Computed values

| Compound | Space group | Case | Theory | Remark | Result | lab value |
|---|---|---|---|---|---|---|
| stannite Cu<sub>2</sub>HgGeS<sub>4</sub> | - | - | hybrid DFT (HSE06) | - | theoretical widest gap in the density of states around E<sub>F</sub> 1.182 eV; theoretical ε(lowest unoccupied) − ε(highest occupied) 1.182 eV | Cu2HgGeS4 (high-temperature orthorhombic, Pmn21): band gap = 1.6 eV |
| silver indium platinum oxide (AgInPtO<sub>4</sub>) | Imma | Au<sub>Ag</sub> center, 1 in 4 | hybrid DFT (HSE06) | - | theoretical widest gap in the density of states around E<sub>F</sub> 1.962 eV; theoretical ε(lowest unoccupied) − ε(highest occupied) 1.962 eV | - |
| chalcopyrite copper aluminium ditelluride | - | Na<sub>Al</sub> center, 1 in 8 | hybrid DFT (HSE06) | - | theoretical widest gap in the density of states around E<sub>F</sub> 1.842 eV; theoretical ε(lowest unoccupied) − ε(highest occupied) 0.000 eV | undoped CuAlTe2 (I-42d): band gap = 2.06 eV (approximate) |
| yttrium scandium aluminum nitride (YSc<sub>3</sub>Al<sub>3</sub>N<sub>7</sub>) | Cm | V<sub>Al</sub><sup>0</sup> center (site 3 of 3), 42-atom cell | DFT (LDA) | doubtful: the moment doesn't fit the electron count, so bands are partly filled on this k-mesh | theoretical widest gap in the density of states around E<sub>F</sub> 0.485 eV; theoretical ε(lowest unoccupied) − ε(highest occupied) 0.000 eV | - |
| PtS<sub>2</sub> (platinum disulphide) | - | Fe<sub>Pt</sub> center in a sheet, 25% Fe | LAK | - | theoretical widest gap in the density of states around E<sub>F</sub> 0.284 eV; theoretical ε(lowest unoccupied) − ε(highest occupied) 0.000 eV | - |
| Na<sub>2</sub>MnSiSe<sub>4</sub> | P-4 | - | HISS | - | theoretical widest gap in the density of states around E<sub>F</sub> 3.546 eV; theoretical ε(lowest unoccupied) − ε(highest occupied) 3.546 eV; largest on-site spin moment 4.550 μ_B | - |
| Li5HF4 | R-3m | S substituting for F (site 1 of 2), 1 in 16 | DFT (PBEsol) | - | theoretical widest gap in the density of states around E<sub>F</sub> 4.081 eV; theoretical ε(lowest unoccupied) − ε(highest occupied) 0.000 eV | - |
| Cu2Ti3O8 | C2/m | Sb substituting for Ti (site 1 of 2), 1 in 6 | DFT (PBEsol) | not the ground state; doubtful | theoretical widest gap in the density of states around E<sub>F</sub> 0.693 eV | - |
| HCuOF | P2<sub>1</sub>/c | V<sub>O</sub><sup>0</sup> center, 32-atom cell | hybrid DFT (HSE06) | - | theoretical widest gap in the density of states around E<sub>F</sub> 1.879 eV; theoretical ε(lowest unoccupied) − ε(highest occupied) 1.879 eV; total spin moment m<sub>s</sub> of the cell 0.000 μ_B; largest on-site spin moment 0.798 μ_B | - |
| Ga2Te5 | I4/m | - | revM11 | - | theoretical widest gap in the density of states around E<sub>F</sub> 5.612 eV; theoretical ε(lowest unoccupied) − ε(highest occupied) 5.612 eV | Ga2Te5 (I4/m): smallest direct gap = 1.36 eV (film, optical absorption corrected for scattering) |
| HfI<sub>4</sub> (hafnium iodide) | P-1 | - | HSE06+D3(BJ) | - | theoretical widest gap in the density of states around E<sub>F</sub> 2.989 eV; theoretical ε(lowest unoccupied) − ε(highest occupied) 2.989 eV | - |
| AuAsS4 | P-1 | - | DFT (r2SCAN) | - | theoretical widest gap in the density of states around E<sub>F</sub> 1.195 eV; theoretical ε(lowest unoccupied) − ε(highest occupied) 1.195 eV | - |
| zinc gallium aluminum sulfide (ZnGaAlS<sub>4</sub>) | I-4 | Cd<sub>Zn</sub> center, 1 in 5 | DFT (r2SCAN) | - | theoretical widest gap in the density of states around E<sub>F</sub> 3.409 eV; theoretical ε(lowest unoccupied) − ε(highest occupied) 3.409 eV | - |
| LiLa2MoO6 | P21/c | - | r²SCAN50 | doubtful | theoretical widest gap in the density of states around E<sub>F</sub> 5.208 eV | - |
| lithium lutetium sulfide (LiLuS<sub>2</sub>) | R-3m | V<sub>Li</sub><sup>0</sup> center, 28-atom cell | hybrid DFT (HSE06) | - | theoretical widest gap in the density of states around E<sub>F</sub> 3.016 eV; theoretical ε(lowest unoccupied) − ε(highest occupied) 0.000 eV | - |
| In3SbTe6 | P21/m | - | HSE06+D3(BJ) | - | theoretical widest gap in the density of states around E<sub>F</sub> 0.376 eV; theoretical ε(lowest unoccupied) − ε(highest occupied) 0.376 eV | - |
| wadsleyite (Mg2SiO4) | Imma | Ga substituting for Si, 1 in 4 | HSEsol | - | theoretical widest gap in the density of states around E<sub>F</sub> 4.470 eV; theoretical ε(lowest unoccupied) − ε(highest occupied) 1.583 eV; total spin moment m<sub>s</sub> of the cell 1 μ_B; largest on-site spin moment 0.659 μ_B | undoped Mg2SiO4 (forsterite, Pnma): band gap = 8.4 eV (single crystal) |
| sodium bismuth indium selenide (Na<sub>2</sub>BiInSe<sub>4</sub>) | P2/m | - | WC | - | theoretical widest gap in the density of states around E<sub>F</sub> 0.529 eV; theoretical ε(lowest unoccupied) − ε(highest occupied) 0.529 eV | - |
| In<sub>3</sub>Se<sub>2</sub>S | P3m1 | I<sub>Se</sub> center (site 1 of 4), 1 in 12 | HSE06+D3(BJ) | - | theoretical widest gap in the density of states around E<sub>F</sub> 1.066 eV; theoretical ε(lowest unoccupied) − ε(highest occupied) 0.000 eV | - |
| barium bismuth tantalum oxide (Ba<sub>2</sub>BiTaO<sub>6</sub>) | R-3 | Lu<sub>Bi</sub> center, 1 in 4 | hybrid DFT (HSE06) | - | theoretical widest gap in the density of states around E<sub>F</sub> 3.689 eV; theoretical ε(lowest unoccupied) − ε(highest occupied) 3.689 eV | Ba2BiTaO6 (R-3): band gap = 3.2 eV (film, 40 nm, optical absorption) |
| potassium cadmium nitride (K<sub>2</sub>CdN<sub>12</sub>) | C2/m | Cd<sub>i</sub><sup>0</sup> center, 45-atom cell | DD-r²SCANH | - | theoretical widest gap in the density of states around E<sub>F</sub> 5.303 eV; theoretical ε(lowest unoccupied) − ε(highest occupied) 5.303 eV | - |
| scandium indium gallium nitride (ScInGaN<sub>3</sub>) | P-3m1 | O<sub>N</sub> center (next to 3 Ga and 3 In), 1 in 24 | r²SCAN+D3(BJ)-ATM | - | theoretical widest gap in the density of states around E<sub>F</sub> 1.789 eV; theoretical ε(lowest unoccupied) − ε(highest occupied) 0.000 eV | - |
| KSbO<sub>3</sub> (potassium metaantimonate) | Fd-3m | - | DFT (r2SCAN) | - | theoretical widest gap in the density of states around E<sub>F</sub> 2.026 eV; theoretical ε(lowest unoccupied) − ε(highest occupied) 2.026 eV | - |
| Rb<sub>2</sub>AgAsS<sub>4</sub> | P-1 | V<sub>Rb</sub><sup>0</sup> center (8-fold site), 32-atom cell | rev-vdW-DF2 | - | theoretical widest gap in the density of states around E<sub>F</sub> 1.464 eV; theoretical ε(lowest unoccupied) − ε(highest occupied) 0.000 eV | - |